First-principles data

[r2SCAN] CdAsO2Cl [P21/m]: harmonic mean of the directional hole effective masses = 1.491 m0
[PBEsol] Li5CuO4 [C2/m], -1.5% biaxial strain in the (100) plane, other dimensions held: E_strain = 2.736 meV/atom, mean in-plane normal stress in the tension-positive convention = -3.218 GPa
[optB88-vdW] Cd4SeTe3 [Amm2] (remark: doubtful: it includes the strain energy of another functional's geometry): ΔHf = -0.44 eV atom⁻¹
[r2SCAN] KNa3C4N4 [Fmm2]: average high-frequency dielectric constant = 2.154, static refractive index n(0) averaged over directions = 1.468
[r2SCAN] Rh4As4SeS3 [R3]: ΔHf = -0.72 eV atom⁻¹
[r2SCAN+rVV10] PtMoTe4 [P-6m2]: volumetric mass density = 8.561 g/cm3, mean nearest-neighbour (NN) spacing = 2.719 Å, a-axis length = 3.660 Å, lattice constant c = 13.40 Å, average of the 6 shortest interatomic distances from the Pt site = 2.692 Å
[PBEsol] Ca2Ga4Se3S5 [Pm]: static relative permittivity = 12.1
[r2SCAN] LaCu5F8 [I-4m2]: minimum optical phonon frequency ω_min at the Γ point (imaginary modes negative) = -47.43 1/cm
[optPBE-vdW] In4Se3S3 [Cm]: Γ-point frequency of the computational cell's topmost phonon branch = 276.2 1/cm
[LDA] CdAl4As4S [R3m]: effective mass of electrons = 0.12 m0
[r2SCAN-L] MgYZn2Ga [I-4m2], on the lattice of MgYZn2Pb: D(E) averaged from about 0.2 eV below to about 0.2 eV above EF = 0.504 states/eV per atom
[LDA] GeSi7 [Cmm2]: average volume per atom = 21.4 Å^3/atom
[PBEsol] Lu2HfN3 [P-3m1]: D(E) averaged from about 0.2 eV below to about 0.2 eV above EF = 0.166 states/eV per atom, shear modulus (VRH average) = 170.7 GPa, VRH-averaged elastic modulus E = 406.5 GPa, elastic stiffness c11 = 442.0 GPa, elastic stiffness c12 = 102.8 GPa, elastic stiffness c13 = 114.0 GPa
[optB88-vdW] Ta2WV [P4/mmm]: average volume per atom = 16.4 Å^3/atom
[PET-OMAD-S (machine-learned potential)] PdInAgCu [P4mm]: ΔHf = -0.08 eV atom⁻¹
[LDA] AgGaSe2 [R-3m] (remark: without LO-TO splitting): highest phonon wavenumber at q = 0 (without LO–TO splitting) = 196 1/cm [experiment: AgGaSe2 (I-42d): highest zone-centre phonon = 252.1 cm⁻¹ (polarised infrared spectroscopy)]
[DSH] Si2ZrTiO8 [Cmm2]: theoretical minimum direct energy gap = 4.736 eV
[rev-vdW-DF2] In5N2As3 [Imm2] (remark: doubtful: it includes the strain energy of another functional's geometry): ΔHf = 0.01 eV atom⁻¹
[PBEsol] Ba2ScAuO6 [Fm-3m] (remark: doubtful): effective mass of electrons = 0.53 m0
[HSE06] Pt2NiAl3 [R3m], +1% biaxial strain in the (11-20) plane: average volume per atom = 16.5 Å^3/atom
[optB86b-vdW] MgCuGa [P-62m]: ΔHf = -0.16 eV atom⁻¹
[PBEsol] AlPO4 [Cmmm]: average volume per atom = 8.1 Å^3/atom [experiment: AlPO4 (P3221): volume = 12.88 Å³/atom (298 K, diffraction)]
[PBEsol] CsOsF6 [R-3], -3% uniaxial strain along [1-100] (remark: without LO-TO splitting): highest phonon wavenumber at q = 0 (without LO–TO splitting) = 664 1/cm
[PBEsol0] Bi2AsS2 [C2/m]: theoretical band-gap energy = 1.27 eV
[LDA] HfS [F-43m]: ΔHf = -0.91 eV atom⁻¹
[PBEsol+SOC] Cs2S [Fm-3m]: theoretical band-gap energy = 1.90 eV
[PBEsol] MgMoF6 [R-3]: ΔHf = -2.83 eV atom⁻¹
[HSE06] MnIr3Al2 [P-3m1]: theoretical band-gap energy = 0.00 eV
[WC] Pb2SrHf2O7 [I4/mmm]: effective mass of electrons = 0.62 m0
[r2SCAN] MgMnNi2C [P4/mmm] (remark: not the ground state; doubtful): compression modulus = 146 GPa
[HSEsol] Ta2VB4 [Immm]: average volume per atom = 9.6 Å^3/atom
[PBEsol] BeS2 [Pa-3]: theoretical band-gap energy = 1.32 eV